Computed values

crystal; symmetry; system; experiment; method; remark; result
SnZrCl6; R-3; -; -; PET-MAD-S 1.6 (machine-learned potential); without LO-TO splitting; highest zone-center phonon 323 cm⁻¹
FrSrF3; Pm-3m; -; -; LAK; -; calculated band gap 6.63 eV
SrPt2Cu3; P6/mmm; on the lattice of SrPt2Au3; -; HSE06; without LO-TO splitting; highest zone-center phonon 131 cm⁻¹
Rh2PtAl3; P4/mmm; -; -; HSE06; -; calculated band gap 0.00 eV
ZrAgSn; I4mm; on the lattice of ZrAgAl; -; r2SCAN; -; "density of states within about 0.2 eV of the Fermi level 0.492 states/eV per atom; mean Fermi velocity 5.164 10⁵ m/s; Drude plasma energy (mean over directions) 4.776 eV; Drude plasma energy (in the basal plane) 5.310 eV; Drude plasma energy (along c) 3.471 eV; resistivity times mean free path, ρλ (mean over directions) 12.83 10⁻¹⁶ Ω m²"
Nb2Re3; C2/m; -; -; PET-OMat-S (machine-learned potential); -; bulk modulus 270 GPa
CaTlInBr2Cl2; Cm; -; -; PBEsol; -; electron effective mass 0.56 electron masses
ordered In0.6Al0.4P0.6Sb0.4; Imm2; -; -; PBEsol; -; formation energy -0.21 eV per atom
ordered Rb0.5K0.5TlCu2Te2; C2/m; -; -; r2SCAN; -; "hole mass (harmonic mean over directions) 0.356 m_e; shear modulus (Hill average) 18.73 GPa; Young's modulus (Hill average) 47.67 GPa; Poisson's ratio (Hill average) 0.273; longitudinal speed of sound in a polycrystal 3.103 km/s"
Ge6S5Te; C2/m; -; -; M05-2X; -; calculated band gap 2.25 eV
Na6AsPS8; Pm; -; -; rVV10; doubtful; hole mass (harmonic mean over directions) 4.057 m_e
La3FeSb; P4mm; -; -; r2SCAN+rVV10; -; volume 28.2 Å³ per atom
CdI2-type SiS2; -; +1.5% biaxial strain in the (0001) plane; -; r2SCAN+D3(BJ); -; lowest optical phonon at the zone centre (negative if imaginary) 239.5 cm⁻¹
Li2O; Fm-3m; -; highest zone-centre phonon = 520 cm⁻¹ (antifluorite, powder, Raman spectroscopy); PBEsol; without LO-TO splitting; highest zone-center phonon 535 cm⁻¹
Sc4BiSb3Se4; I4mm; -; -; HISS; -; density of states within about 0.4 eV of the Fermi level 0.347 states/eV per atom
Mg2Sc2Ni; I4/mmm; -; -; PBEsol; -; calculated band gap 0.00 eV
WCo3Al2; P4/mmm; +1.5% biaxial strain in the (001) plane, other dimensions held; -; HSE06; -; "density of states within about 0.2 eV of the Fermi level 0.170 states/eV per atom; energy relative to the unstrained cell 9.474 meV/atom; mean in-plane stress, positive in tension 8.451 GPa"
KTlTe2; I4/mcm; -; -; HSE06; -; "lattice constant a 8.758 Å; lattice constant c 7.496 Å; density 5.761 g/cm³; mean distance to the nearest neighbour 3.096 Å; mean distance from Tl to its 4 nearest neighbours 2.885 Å"
ScCo2Pb; Fm-3m; -; -; r2SCAN; -; "lattice constant a 6.298 Å; density 9.839 g/cm³; mean distance to the nearest neighbour 2.727 Å"
TaNb2Mo2Rh; I4mm; at 16 GPa; -; LDA; -; density of states within about 0.4 eV of the Fermi level 0.663 states/eV per atom
Ga2AlBSb4; I-42m; -; -; PBEsol; without LO-TO splitting; highest zone-center phonon 523 cm⁻¹
ZrNbMo; P3m1; -; -; PET-OMAD-S (machine-learned potential); -; bulk modulus 145 GPa
CsRbHOCl; P1; +1.5% biaxial strain in the (001) plane, other dimensions held; -; LDA; -; calculated smallest direct gap 2.909 eV
SrSeF6; C2/m; -; -; PBEsol; -; formation energy -2.53 eV per atom
Rb2PoCl6; I4/m; -; -; HSE06; -; "density 3.248 g/cm³; mean distance to the nearest neighbour 2.790 Å; lattice constant a 7.455 Å; lattice constant c 10.91 Å; mean distance from the Cl site to its first shell of neighbours 2.601 Å"
SrCuSeF; P4/nmm; +1% uniaxial strain along [110]; -; PBEsol; -; "energy relative to the unstrained cell 0.352 meV/atom; uniaxial stress, positive in tension 0.639 GPa"
Hf2CuB2; Cmmm; -; -; PBEsol; -; formation energy -0.67 eV per atom
HfRuPdGa; I-4m2; -; -; PBEsol+SOC; -; calculated band gap 0.00 eV
Si3CN4; Pm; -; -; PBEsol+D3; -; electron effective mass 0.50 electron masses
RhIn2; Cmc2_1; +3% uniaxial strain along [001]; -; r2SCAN; -; "longest distance from In to its first shell of neighbours 2.731 Å; mean transverse strain -1.268 %"
ordered AgI0.75Cl0.25; Pm-3m; -; -; PBEsol; -; elastic Debye temperature 156.2 K
LiMgZrAu; F-43m; -; -; PBEsol; -; "hole mass (harmonic mean over directions) 0.260 m_e; shear modulus (Hill average) 58.55 GPa; Young's modulus (Hill average) 145.5 GPa; elastic constant C11 142.2 GPa; elastic constant C12 70.21 GPa"